Calculations on CrLa6Ge2Se14 (#1) with HSE06 yield a theoretical band gap of 1.5 eV.

Calculations on VSe (#194) with GW (G₀W₀@r2SCAN) yield a theoretical band gap of 1.8 eV.

With HSE06, we obtain for CeCl3·7H2O (P-1) a theoretical band gap of 4.8 eV.

Calculations on ZnCa2PN (#11) with HSE06 yield a theoretical band gap of 1.7 eV.

With HSE06, we obtain for Sr2YTaO6 (Fm-3m) a theoretical band gap of 5.0 eV. Experiment gives Sr2YTaO6 (P21/c) an optical gap of 4.7 eV (at room temperature, from the onset of optical absorption).

Calculations on UYbTe4 (#44) with HSE06 yield a theoretical band gap of 0.0 eV.

Calculations on NpNaRb2Cl6 (#14) with HSE06 yield a theoretical band gap of 3.8 eV.

Calculations on PdBr4Cl (#2) with r2SCAN+rVV10 yield a theoretical band gap of 0.6 eV.

With r²SCAN, we obtain for Zr2ScCaN4 (#74) a theoretical band gap of 0.0 eV.

Calculations on AlInAu2Sc2Li2 (#115) with r²SCAN yield a theoretical band gap of 0.4 eV.

With HSE06, we obtain for AlIn2P3 (#119) a theoretical band gap of 2.1 eV.

With HSE06, we obtain for Pa2Li3KS6 (#12) a theoretical band gap of 1.9 eV.

With HSE06, we obtain for GaCoFe2C (#12) a theoretical band gap of 0.0 eV.

Calculations on K3CuZn2F9 (C2/m) with r2SCAN+U yield a theoretical band gap of 2.4 eV.

With HSE06, we obtain for Cr2O5P (#15) a theoretical band gap of 2.6 eV.

With HSE06, we obtain for Fr3Sb2Br9 (#164) a theoretical band gap of 2.4 eV.

With HSE06, we obtain for PbPt2Yb2 (#127) a theoretical band gap of 0.0 eV.

With HSE06, we obtain for RbPbScF6 (Imma) a theoretical band gap of 5.5 eV.

Calculations on NaLiFeCl4 (Imma) with HSE06 yield a theoretical band gap of 3.7 eV.

With HSE06, we obtain for BeKRbI4 (#11) a theoretical band gap of 5.0 eV.

Calculations on defect chalcopyrite In2CdTe4 (#82) with GW (G₀W₀@r2SCAN) yield a theoretical band gap of 1.9 eV. In the lab, it shows a band gap of 1.26 eV.

With HSE06, we obtain for HgLiPO4 (#113) a theoretical band gap of 3.6 eV.

With HSE06, we obtain for Sr2AcAlO5 (I4/mcm) a theoretical band gap of 5.7 eV.

Calculations on KPtAtO6 (P312) with HSE06 yield a theoretical band gap of 2.1 eV.